Simulation summary

PBEsol0 run on tetragonal ordered Cd0.5Zn0.5Se0.25Te0.75 (space group P-4m2) finished: computed smallest direct gap = 2.194 eV, median energy of the optical transitions = 5.881 eV
r2SCAN+D3(BJ) run on triclinic C4Cl4S3 (space group P-1), -0.75% biaxial strain in the (001) plane finished: computed smallest direct gap = 2.071 eV
hybrid DFT (HSE06) run on tetragonal Ti2MgSrN4 (space group P4mm) finished: computed smallest direct gap = 1.970 eV
DFT (LDA) run on rhombohedral Sn3TiS8 (space group R-3m), +2% biaxial strain in the (11-20) plane, other dimensions held finished: computed smallest direct gap = 0.323 eV
TASK run on PbMoO4 (space group I41/a), at 16 GPa finished: computed smallest direct gap = 2.554 eV
hybrid DFT (HSE06) run on orthorhombic ordered Cd0.75Hg0.25S (space group Amm2), +0.75% biaxial strain in the (010) plane finished: computed smallest direct gap = 1.734 eV, median energy of the optical transitions = 6.602 eV, energy relative to the unstrained cell = 0.661 meV/atom, mean in-plane stress, positive in tension = 0.613 GPa
hybrid DFT (HSE06) run on triclinic CsSe3 (space group P-1), +0.8% uniaxial strain along [001] finished: computed smallest direct gap = 1.854 eV
DFT (r2SCAN) run on monoclinic AgScBaSe3 (space group P2_1/m), +1.6% biaxial strain in the (001) plane, other dimensions held finished: computed smallest direct gap = 1.087 eV
hybrid DFT (HSE06) run on BaAl2O4 (space group P6322), +1.2% uniaxial strain along [0001] finished: computed smallest direct gap = 5.769 eV, energy relative to the unstrained cell = 1.260 meV/atom, uniaxial stress, positive in tension = 2.369 GPa; vs experiment: BaAl2O4 (P63): optical gap = 6.5 eV (roughly, at 10 K, by ultraviolet excitation spectroscopy, on a powder)
r2SCAN0 run on orthorhombic AlRbS2 (space group Immm) finished: computed smallest direct gap = 5.032 eV, median energy of the optical transitions = 9.258 eV
DFT (r2SCAN) run on trigonal Zn2MgS3 (space group P-3m1) finished: computed smallest direct gap = 0.935 eV
DD-RSH-CAM run on trigonal Zr2HfSiC4 (space group P3m1), at 2.5 GPa finished: computed smallest direct gap = 1.534 eV